Simulation summary

Measurements on LiI (Fm-3m) at ambient pressure find a volume of 27.00 Å³/atom (diffraction). Within GGA-PBE, NaCl-type lithium iodide (pressurized to 3 GPa) is found to have a cell volume per atom of 24.3 Å^3/atom.

SnSiC2 (space group R3m) (+2.4% biaxial strain in the (0001) plane, other dimensions held) was studied in PET-OMAD-S (machine-learned potential), where its strain energy per atom equals 17.71 meV/atom and its half-trace of the in-plane stress tensor (compression negative) equals 8.526 GPa.

Within GGA-PBEsol, YSc2In2N5 (space group R3m) (R3m order with 12% unlike pairs) is found to have an effective mass of electrons of 0.50 m0.

Within LDA, NiRh (space group R-3m, No. 166) (using the CoNi cell parameters) is found to have a DOS within ~0.2 eV of E<sub>F</sub> of 1.540 states/eV per atom, a mean Fermi speed of 3.504 10⁵ m/s and a largest local spin magnetic moment μ<sub>spin</sub> of 0.000 μB.

Within PBE+D3(BJ), CuInSn (space group I4/mmm, No. 139) is found to have a DOS within ~0.2 eV of E<sub>F</sub> of 0.351 states/eV per atom.

Experiment gives BaZrO3 (Pm-3m) at ambient pressure a volume of 14.73 Å³/atom (diffraction). cubic BaZrO3 (space group Pm-3m) (at 5 GPa) was studied in PET-MAD-S 1.6 (machine-learned potential), where its cell volume per atom equals 14.4 Å^3/atom.

orthorhombic perovskite barium metaplumbate (under uniaxial strain of +1% in the [100] direction, other dimensions fixed) was studied in GGA-PBEsol (remark: doubtful: the gap is so narrow that the bands may be inverted), where its effective mass of electrons equals 0.60 m0.

Cr<sub>2</sub>MoTl<sub>12</sub> (space group Cm, No. 8) was studied in GGA-PBE, where its cell volume per atom equals 26.9 Å^3/atom.

AsNb<sub>2</sub>O<sub>10</sub>Ta (space group Pm, No. 6) was studied in r²SCAN, where its min. Ta–1NN distance equals 1.852 Å and its longest Ta–neighbour distance in the first coordination sphere equals 2.198 Å.

Within GGA-PBE, ordered MnSi<sub>0.25</sub>Ge<sub>0.75</sub> (space group R3, No. 146) is found to have a ΔH<sub>f</sub> of -0.19 eV per atom.

Hf3ZrO8 (space group Amm2) was studied in GGA-PBE, where its lattice parameter a equals 3.609 Å, its unit-cell edge length b equals 7.216 Å, its c lattice constant equals 10.54 Å, its density equals 9.133 g/cc and its mean distance to the closest neighbouring atom equals 2.071 Å.

L12 Fe<sub>3</sub>Pd was studied in revPBE, where its DOS within ~0.2 eV of E<sub>F</sub> equals 1.152 states/eV per atom, its mean Fermi speed equals 3.071 10⁵ m/s, its spin polarization near the Fermi level equals -74.08 % and its largest local spin magnetic moment μ<sub>spin</sub> equals 2.715 μB.

Within GGA-PBEsol, ordered Hf<sub>0.5</sub>Zr<sub>0.5</sub>O<sub>2</sub> (space group P-4m2, No. 115) (under biaxial strain of +3% in the (001) plane) is found to have a lattice parameter a of 3.676 Å, a c lattice constant of 5.100 Å, a density of 8.039 g/cc, a mean distance to the closest neighbouring atom of 2.095 Å, a min. Hf–1NN distance of 2.090 Å and a longest Hf–neighbour distance in the first coordination sphere of 2.090 Å.

Within GGA-PBE, PbSnO2Se (space group P4/mmm) is found to have a ΔH<sub>f</sub> of -0.74 eV per atom.

MgCdZn2Se4 (space group P3m1) (on the lattice of MgCdZn2S4) was studied in GGA-PBE, where its directional harmonic mean hole mass ⟨1/m<sub>h</sub>*⟩⁻¹ equals 0.373 m0.

Within LDA, Pt<sub>3</sub>Sn<sub>2</sub>Zn<sub>3</sub> (space group Pmm2, No. 25) (ε_[100] = +2%, uniaxial) is found to have a DOS within ~0.2 eV of E<sub>F</sub> of 0.298 states/eV per atom.

Co<sub>2</sub>Fe<sub>2</sub>Pd (space group I4mm, No. 107) (under biaxial strain of +1.5% in the (100) plane) was studied in LDA, where its cell volume per atom equals 11.5 Å^3/atom.

In experiments on unstrained BaO8P2Sn (C2/m), the optical gap is 3.65 eV (UV absorption edge, UV-Vis absorption). BaO<sub>8</sub>P<sub>2</sub>Sn (space group C2/m, No. 12) (ε_[001] = +2.4%, uniaxial) was studied in r²SCAN+D3(BJ)-ATM, where its computed band-gap energy equals 4.80 eV.

Ga<sub>2</sub>Y (space group P6/mmm, No. 191) was studied in r²SCAN, where its DOS within ~0.2 eV of E<sub>F</sub> equals 0.359 states/eV per atom and its mean Fermi speed equals 6.878 10⁵ m/s.

alpha-cristobalite SiO2 (space group P41212) (-1.5% uniaxial strain along [001], other dimensions held) was studied in GGA-PBE, where its strain energy per atom equals 0.762 meV/atom and its applied uniaxial stress (σ > 0 for tension) equals -0.684 GPa.

In experiments on GeS (Pnma), the volume is 20.48 Å³/atom (diffraction). rock-salt germanium monosulfide (space group Fm-3m, No. 225) was studied in LDA+SOC, where its cell volume per atom equals 18.7 Å^3/atom.

In the lab, GaN (P63mc) at ambient pressure shows a band gap of 3.44 eV (direct). alpha-gallium nitride (pressurized to 1.5 GPa) was studied in HSEsol, where its computed band-gap energy equals 2.83 eV.

Within rigid-ion Morse (force field), Mg<sub>4</sub>O<sub>8</sub>SiSn (space group F-43m, No. 216) is found to have a longitudinal acoustic velocity (polycrystalline average) of 7.430 km s⁻¹, a transverse acoustic velocity v<sub>T</sub> in polycrystalline form of 3.749 km s⁻¹ and an elastic Debye temperature θ<sub>D</sub> of 566.7 K.

Within GGA-PBEsol, FeLiP (space group P4/nmm, No. 129) (remark: doubtful: it includes the strain energy of another functional's geometry) is found to have a ΔH<sub>f</sub> of -0.69 eV per atom.